Q: What does BLYP give for a (010)-oriented surface of lead tin sulfide Pb2SnS3 (Pmmn, No. 59) (12.4 Å film)?
A: The calculated E_g is 1.29 eV.

Q: What does HISS give for a (100)-oriented surface of ordered GaAs0.8Sb0.2 (I-4m2, No. 119) (4.1 Å film)?
A: The calculated E_g is 1.91 eV.

Task: estimate the r2SCAN meta-GGA result for intermetallic Hf2VPt (P4/mmm, No. 123).
Answer: calculated E_g 0.00 eV

Q: What does r2SCAN meta-GGA give for a (101)-oriented surface of intermetallic Ta5Nb2 (I4/mmm, No. 139) (9.7 Å film)?
A: The calculated E_g is 0.00 eV.

Task: estimate the HISS result for a (001)-oriented surface of europium platinum germanide EuPtGe (P213, No. 198) (6.5 Å film).
Answer: calculated E_g 0.00 eV
Experiment gives bulk EuPtGe (P213) a band gap of 0 eV (metallic, no gap).

Task: estimate the DFT (PBEsol) result for the lead fluoride PbF3 (Fm-3m, No. 225).
Answer: calculated E_g 1.79 eV

Task: estimate the HSE06 hybrid DFT result for a (11-20)-oriented surface of intermetallic NiAgAl3 (R3m, No. 160) (8.5 Å film).
Answer: calculated E_g 0.00 eV

Q: What does DFT (PBEsol) give for a (110)-oriented surface of calcium copper arsenide CaCuAs (I41md, No. 109) (4.3 Å film) (remark: doubtful: the gap is so narrow that the bands may be crossed or inverted)?
A: The calculated E_g is 0.09 eV.